Calculated properties

Crystal, Symmetry, System, Functional, Remark, Result, observed
anatase TiO2, I41/amd, at 3 GPa, Buckingham (force field), -, mean atomic volume 11.1 Å3/atom, TiO2 (I41/amd) at ambient pressure: volume 12.01 Å³/atom (diffraction)
RuCu2Al, Fm-3m, -, PBEsol, -, softest optical mode frequency at q = 0 (negative if unstable) 185.3 cm⁻¹, -
potassium hexafluorohafnate, C2/c, "(001)-plane biaxial strain: +2%, cell clamped out of plane", HSE06@PBE, -, computed VBM–CBM gap 9.12 eV, -
HfF2I2, Cmmm, uniaxially strained by -0.8% along [100], PBE+D3(BJ), -, energy relative to the unstrained structure 0.997 meV/atom; uniaxial stress (tension positive) -1.157 GPa, -
CdSnO3, R32, -1.5% biaxial strain in the (0001) plane, PBE+D3(BJ), doubtful: the gap is so narrow that the bands may be inverted, hole eff. mass (directional harmonic avg.) 1.554 m₀, -
HfSn2S4Se2, -, "sheet, +2.4% equibiaxial in-plane strain", GLLB-SC, -, computed direct band gap 1.966 eV, -
3C-SiC, F-43m, -, PBE, -, mean atomic volume 10.5 Å3/atom, volume 10.35 Å³/atom (diffraction)
cadmium bromide, -, sheet, PBEsol+D3(BJ), -, enthalpy of formation -1.02 eV per atom, -